Calculated properties

When LuNi₂In₄ (Pnma) is calculated with PBE, the lattice parameter a is 17.97 Å, the unit cell dimension b is 4.299 Å and the c is 7.171 Å.
When AlSiGeTaO₈ (I4̄m2) (+0.5% biaxial strain in the (001) plane) is calculated with r2SCAN, the lattice parameter a is 6.287 Å, the c is 6.146 Å, the calculated density is 5.968 g/cm3, the mean nearest-neighbour (NN) spacing is 1.730 Å, the shortest Ge nearest-neighbour distance is 1.758 Å and the longest Ge bond length in the first coordination shell is 1.758 Å.
When defect chalcopyrite zinc indium selenide (+2.25% biaxial strain in the (001) plane) is calculated with r2SCAN, the lattice parameter a is 5.878 Å, the c is 11.36 Å, the calculated density is 5.169 g/cm3, the mean nearest-neighbour (NN) spacing is 2.523 Å, the shortest Zn nearest-neighbour distance is 2.486 Å and the longest Zn bond length in the first coordination shell is 2.486 Å. Experiment gives unstrained ZnIn2Se4 (defect chalcopyrite, I-4) a = 5.711, c = 11.42 Å (298 K) and a density of 5.44 g/cm³.
When rutile magnesium fluoride (P4₂/mnm) (+1.6% biaxial strain in the (001) plane) is calculated with PBE, the lattice parameter a is 4.759 Å, the c is 3.056 Å, the calculated density is 2.989 g/cm3, the mean nearest-neighbour (NN) spacing is 2.020 Å, the shortest Mg nearest-neighbour distance is 2.020 Å and the longest Mg bond length in the first coordination shell is 2.044 Å. Experiment gives unstrained MgF2 (P42/mnm) a density of 3.148 g/cm³ (theoretical density). Experiment gives unstrained MgF2 (sellaite, rutile type, P42/mnm) a = 4.621, c = 3.05 Å (291 K, X-ray diffraction).
When BST50 (BaSrTi₂O₆) (P4/mmm) is calculated with PBEsol, the lattice parameter a is 3.932 Å, the c is 7.858 Å, the calculated density is 5.696 g/cm3 and the mean nearest-neighbour (NN) spacing is 2.116 Å.
When Ag3Cd (P63/mmc) (+1% uniaxial strain along [11-20]) is calculated with PBEsol, the lattice parameter a is 5.794 Å, the c is 4.743 Å, the calculated density is 10.42 g/cm3, the mean nearest-neighbour (NN) spacing is 2.879 Å, the shortest Cd nearest-neighbour distance is 2.896 Å and the longest Cd bond length in the first coordination shell is 2.930 Å.
When monoclinic aluminum niobate (C2/m) is calculated with PBE, the lattice parameter a is 12.24 Å, the unit cell dimension b is 3.789 Å, the c is 6.536 Å, the calculated density is 4.230 g/cm3, the mean nearest-neighbour (NN) spacing is 1.871 Å and the lattice parameter β (conventional cell) is 107.8 deg. When it is measured, a = 12.156, b = 3.735, c = 6.489 Å (X-ray powder diffraction, on the paper's own axes).
When ordered Mg₀.₂₅Zn₀.₇₅O (P3m1) is calculated with PBEsol, the lattice parameter a is 3.251 Å, the c is 10.37 Å, the calculated density is 4.978 g/cm3 and the mean nearest-neighbour (NN) spacing is 1.973 Å.